Simulation summary

WC run on barium hexafluorogermanate (#166), +1.6% isotropic strain within the (0001) plane (remark: without LO-TO splitting) finished: top zone-centre optical mode = 569 cm-1
MACE-MPA-0 (machine-learned potential) run on CaCo2HfO6 (#155) (remark: without LO-TO splitting) finished: top zone-centre optical mode = 537 cm-1
DFT (PBEsol) run on monoclinic silver orthovanadate, -0.75% isotropic strain within the (001) plane (remark: without LO-TO splitting) finished: top zone-centre optical mode = 803 cm-1 [measured: unstrained Ag3VO4 (C2/c): highest zone-centre phonon = 822 cm⁻¹ (powder, 295 K, Raman spectroscopy)]
GFN1-xTB (tight binding) run on 4H-germanium, -4.5% isotropic strain within the (0001) plane (remark: without LO-TO splitting) finished: top zone-centre optical mode = 258 cm-1 [measured: unstrained Ge (diamond type, Fd-3m): highest zone-centre phonon = 301 cm⁻¹ (Raman scattering)]
DFT (PBEsol) run on BiPb (#166) (remark: without LO-TO splitting) finished: top zone-centre optical mode = 74 cm-1
SevenNet-0+D3(BJ) (machine-learned potential) run on HfPtS4 (P2/m), -2.4% biaxial strain in the (100) plane (remark: without LO-TO splitting) finished: top zone-centre optical mode = 346 cm-1
DFT (PBE) run on TaRuC2 (#123) (remark: without LO-TO splitting) finished: top zone-centre optical mode = 552 cm-1
PBE+D3(BJ) run on WMoS3Se (P3m1), +0.5% biaxial strain in the (0001) plane (remark: without LO-TO splitting) finished: top zone-centre optical mode = 441 cm-1
Tersoff (force field) run on ordered Ge0.125Si0.875 (#25) (remark: without LO-TO splitting) finished: top zone-centre optical mode = 531 cm-1
MACE-MPA-0 (machine-learned potential) run on Bi2Ga2Al2Se9 (Pbam) (remark: without LO-TO splitting) finished: top zone-centre optical mode = 302 cm-1
r2SCAN meta-GGA run on hexagonal NiSe (P63/mmc) (remark: without LO-TO splitting) finished: top zone-centre optical mode = 212 cm-1
DFT (PBE) run on zirconia (#29) (remark: without LO-TO splitting) finished: top zone-centre optical mode = 698 cm-1 [measured: ZrO2 (monoclinic, P21/c): highest zone-centre phonon = 753 cm⁻¹ (powder, Raman spectroscopy)]